Computed values

With r2SCAN, we obtain for RbAm2F8 [C2/m] a magnetic moment per atom of 0.00 μ_B/atom.

With r2SCAN, we obtain for Rb4NpF10 [I4/m] a magnetic moment per atom of 0.00 μ_B/atom.

Calculations on tetragonal Sn2Co4ScGe4 [I-42m] with r2SCAN yield a magnetic moment per atom of 0.00 μ_B/atom.

Calculations on hexagonal Fe3CrSc2 [P6_3/mmc] with r2SCAN yield a magnetic moment per atom of 0.47 μ_B/atom.

Calculations on stannite SnMnCu2S4 [I-42m] with r2SCAN yield a magnetic moment per atom of 0.00 μ_B/atom. Experimentally, it has a saturation moment per atom of 0.5875 μB (in a saturating field, 1.4 K, vibrating-sample magnetometry).

With r2SCAN+rVV10, we obtain for monoclinic PaOI [C2/m] a magnetic moment per atom of 0.33 μ_B/atom.

With r2SCAN+U, we obtain for monoclinic FeZnLiNa3O6 [C2] a magnetic moment per atom of 0.00 μ_B/atom.

Calculations on Ca2EuRuO6 [Pc] with r2SCAN yield a magnetic moment per atom of 0.00 μ_B/atom.

With r2SCAN+U, we obtain for orthorhombic Fe3B2O6 [Pnnm] a magnetic moment per atom of 0.00 μ_B/atom.

Calculations on Sr3IrO6 [R-3] with r2SCAN yield a magnetic moment per atom of 0.00 μ_B/atom.

With r2SCAN+rVV10, we obtain for rhombohedral TiSiTe3 [R-3] a magnetic moment per atom of 0.00 μ_B/atom.

With r2SCAN, we obtain for CrPt12Ga3 [P4/mmm] a magnetic moment per atom of 0.00 μ_B/atom.

Calculations on rhombohedral Al4Co3 [R-3m] with r2SCAN yield a magnetic moment per atom of 0.00 μ_B/atom.

With r2SCAN+U, we obtain for BaEu2NiO5 [Immm] a magnetic moment per atom of 0.00 μ_B/atom.

Calculations on K2LiCu2Cl6 [C2/m] with r2SCAN+U+rVV10 yield a magnetic moment per atom of 0.09 μ_B/atom.

With r2SCAN+rVV10, we obtain for monoclinic VPtTe4 [P2/m] a magnetic moment per atom of 0.00 μ_B/atom.

With r2SCAN+U, we obtain for MgCoF5 [P21/c] a magnetic moment per atom of 0.00 μ_B/atom.

Calculations on monoclinic PuPbNa2Se4 [P2/m] with r2SCAN+rVV10 yield a magnetic moment per atom of 0.00 μ_B/atom.

With r2SCAN+U, we obtain for monoclinic WFr2F7 [C2/c] a magnetic moment per atom of 0.10 μ_B/atom.

Calculations on rhombohedral GdI [R-3m] with r2SCAN+rVV10 yield a magnetic moment per atom of 3.98 μ_B/atom.

With r2SCAN, we obtain for monoclinic UAg2Sb2S6 [C2/m] a magnetic moment per atom of 0.00 μ_B/atom.

Calculations on trigonal VNb2Te2Se4 [P3m1] with r2SCAN+rVV10 yield a magnetic moment per atom of 0.08 μ_B/atom.

Calculations on monoclinic PtPd2Sc8 [C2/m] with r2SCAN yield a magnetic moment per atom of 0.07 μ_B/atom.

Calculations on tetragonal InV2 [I4/mmm] with r2SCAN yield a magnetic moment per atom of 0.00 μ_B/atom.